At the the study of a defect (r2SCAN+rVV10, along one configuration coordinate) level, As on Se's site in SiSe2 [P21/c] shows a total Huang-Rhys (HR) factor of the defect centre of 6.3 and a room-temperature spectral width of the acceptor emission of 0.31 eV.

According to r²SCAN, CoCrAs [P$\bar{6}$2m] has a heat of formation of -0.2 eV per atom.

At the r²SCAN level, cubic perovskite WSrO$_3$ shows a ρ of 8.36 g/cc, an atomization energy per atom of 6.23 eV per atom and a D(E$_F$) of 0.258 per eV per atom.

At the r²SCAN level, AlSiSe [R-3m] shows a heat of formation of -0.6 eV per atom.

At the r²SCAN level, SnInPt$_6$ [Fm$\bar{3}$m] shows a heat of formation of -0.4 eV per atom.

At the r2SCAN+rVV10 level, Co2SbO6 [P-31m] shows a mean atomic volume of 9 Å^3/atom.

According to r²SCAN, Ir$_5$TiSc$_2$B$_2$ [P4/mbm] has an elongation of the crystal's equilibrium form of 1, an equilibrium crystal shape (ECS) flatness of 1.131, a largest {hkl} Wulff area fraction of 45 %, a surface energy weighted by Wulff facet area fractions of 2.42 J m⁻², an E$_f$ of a 5 nm nanoparticle of -0.717 eV per atom and an ECS sphericity of 0.96.

According to G0W0 from r2SCAN, TaRhSr$_2$O$_6$ [I4/m] has a calculated direct–fundamental quasiparticle gap difference (G₀W₀, electron–hole interaction neglected) of 0.01 eV.

At the a hybrid's calculation of manganese's light (HSE06 ΔSCF on r2SCAN+U's structure, scaled to measurement) level, ZnCa$_4$O$_5$ [I4] shows an E$_{em}$(Mn²⁺) of 1.814 eV.

At the r²SCAN level, gamma-Nb$_4$N$_3$ shows a ρ of 8.25 g/cc, a signed distance to the hull of all other phases (positive above) of 80 meV per atom, an atomization energy per atom of 6.86 eV per atom and a D(E$_F$) of 0.35 per eV per atom. Experimentally, NbN0.75 (alloy, tetragonal, I4/mmm) has a density of 8.32 g/cm³ (300 K, 42.9 at.% N).

According to r²SCAN, the neutral V$_{\mathrm{C}}$ defect in MoWC$_2$ [Pmm2] has a change in net magnetic moment per vacancy of 0.00 μB.

At the r2SCAN+rVV10 level, InRb$_2$Ge$_4$As$_7$ [Cm] shows a ρ of 4.73 g/cc, a signed distance to the hull of all other phases (positive above) of 38 meV per atom and an atomization energy per atom of 3.26 eV per atom.

According to HSE, Sn$_2$MgO$_5$ [Cmcm] has a HSE06 Fermi surface complexity factor for electrons of 1, a HSE06 electron effective mass along the lightest direction of 0.30 m0, a HSE06 conduction-band effective mass in the heavy-mass direction of 0.33 m0, a HSE06 minimum direct CB1–CB2 splitting near the CBM of 2.04 eV, an assured electron complexity factor (HSE06) of 1 and an assured electron DOS mass m$_{de}$ calculated with the HSE06 hybrid functional of 0.30 m0.

According to r2SCAN+rVV10, Na15Ba12AgAs16 [Cm] has a K$_0$ of 36 GPa.

At the r2SCAN for the defects, against the other code's G0W0 band edges level, La2ZnO4 [P42/ncm] shows a p-type limit of E$_F$ − E$_V$(G0W0) of 0.14 eV.

At the HSE level, InScS$_2$ [P6$_3$/mmc] shows a calculated smallest direct gap of 2.21 eV and a calculated fundamental gap including spin–orbit effects of 0.90 eV.

According to HSE, SnAl$_2$O$_5$ [C2/c] has a calculated smallest direct gap of 4.12 eV and a calculated fundamental gap including spin–orbit effects of 4.01 eV.

According to r²SCAN, OsReTa$_2$ [Fm$\bar{3}$m] has a K$_0$ of 305 GPa.

According to r²SCAN, a (12$\bar{1}$) slab of La$_5$Te$_7$ [P$\bar{1}$] (remark: on (12−1), O next to La, H to La and Te) has an energy barrier for H$_2$O dissociation from the molecularly adsorbed state (r²SCAN) of 0.84 eV and a transition-state (TS) energy for H$_2$O splitting at the r2SCAN level of -0.022 eV.

According to r2SCAN+rVV10, Ru$_2$ZrY [P4/mmm] has a K$_0$ of 157 GPa.

According to r²SCAN, a (10$\bar{1}$0) slab of BeNi$_3$Ti$_2$ [P6$_3$/mmc] has an E$_{surf}$ of 2.5 J m⁻².

According to r2SCAN+rVV10, the neutral V$_{\mathrm{Ag}}$ defect in rhombohedral AgSbTe$_2$ (Ag-rich) has an E$_f$ of -0.1 eV.

At the r²SCAN level, PbCa$_2$N$_2$ [P4$_2$/mbc] shows a K$_0$ of 72 GPa.

At the r²SCAN level, G-phase Co$_{16}$Zr$_6$Ge$_7$ shows a heat of formation of -0.4 eV per atom.